Calculated properties

formula  space group  system  theory  remark  average volume per atom [Å3/atom]  observed
CoPt2Ni5  I4/mmm  -0.75% uniaxial strain along [001]  DFT-PBEsol  -  11.7  -
GaLiK2F6  Fm-3m  pressure: 10 GPa  vdW-DF3-opt2  -  11.1  -
Ni3Cu5  Cmmm  -  DFT-r2SCAN  -  11.0  -
D022 Pd3Ta  I4/mmm  pressure: 10 GPa  PET-OMAD-S (machine-learned potential)  -  14.3  Pd3Ta (I4/mmm) at ambient pressure: volume = 15.01 Å³/atom (diffraction)
SnPd2SrP  I4mm  under biaxial strain of -1.2% in the (001) plane  DFT-r2SCAN  -  20.4  -
Al3In4P5As2  R3m  pressure: 6 GPa  DFT-PBEsol  -  22.2  -
β-cristobalite silica  I-42d  -  DFT-r2SCAN  -  15.0  SiO2 (P3221): volume = 12.56 Å³/atom (298 K, diffraction)
Co7Ti  Fm-3m  under biaxial strain of -2.25% in the (001) plane  SevenNet-0 (machine-learned potential)  -  11.1  -
Ta4Zr  I4/m  -  PET-OMat-S (machine-learned potential)  -  19.2  -
full-Heusler Co2MnSi  -  under biaxial strain of -1.2% in the (001) plane  DFT-r2SCAN  -  10.8  unstrained Co2MnSi (Fm-3m): volume = 11.09 Å³/atom (diffraction)
Ti3Sr2BaO9  P4/mmm  under biaxial strain of +1% in the (100) plane  rigid-ion Morse (force field)  -  12.4  -
Cu3Zr5  P4/mmm  -  DFT-PBEsol  -  18.2  -
Ba2MnSe4  Fmmm  -  PET-OMat-S (machine-learned potential)  not the ground state  29.0  -
Mn2CaN3  Cmcm  -  DFT-r2SCAN  -  12.8  -
AlIn2N3  P-3m1  -  PET-OMAD-S (machine-learned potential)  -  11.1  -
stannite-type SnHgCu2Se4  -  under biaxial strain of -2% in the (001) plane  PET-OMat-S (machine-learned potential)  -  25.1  unstrained SnHgCu2Se4 (I-42m): volume = 24.25 Å³/atom (diffraction)
mixed-valence perovskite AuCsBr3  -  under biaxial strain of -2.4% in the (001) plane  revTPSS  -  33.6  -
NiSr2O4  Fd-3m  -  DFT-r2SCAN  -  15.3  -
Pd5Co  R32  pressure: 3 GPa  DFT (LDA)  -  13.5  -
RhSr2H5  I4mm  -  DFT-PBEsol  -  13.4  -
manganese monosilicide  Pm-3m  -  DFT-HSE06  -  10.4  MnSi (P213): volume = 11.82 Å³/atom (diffraction)
GaTlSeTe  P-6m2  -  HSE06+D3(BJ)  -  28.5  -
CoNbSi  F-43m  -  DFT-PBEsol  -  14.4  -
Ge3Bi2Te6  R-3m  -  r2SCAN+rVV10  -  30.2  Ge3Bi2Te6 (R3m): volume = 28.37 Å³/atom (diffraction)
AuCsSe2  P4/mbm  -  DFT-HSE06  -  33.5  -
NiCo4  Immm  under biaxial strain of +1.6% in the (100) plane  PET-OMat-S (machine-learned potential)  -  11.1  -
C2H3AuClN  P21/m  pressure: 1 GPa  rVV10  -  13.1  -
AlPt7  Fm-3m  pressure: 2 GPa  GFN1-xTB (tight binding)  -  16.1  -
In5SbTe9  P31m  -  r2SCAN+D3(BJ)  -  32.1  -
La6TiNbBi10  P-31m  -0.5% biaxial strain in the (0001) plane  PET-OMAD-S (machine-learned potential)  -  28.6  -
AgRh7  Fm-3m  under biaxial strain of -1.2% in the (001) plane  r2SCAN+rVV10  -  13.8  -
AlCuAgTi  F-43m  -  PET-OMat-S (machine-learned potential)  -  15.3  -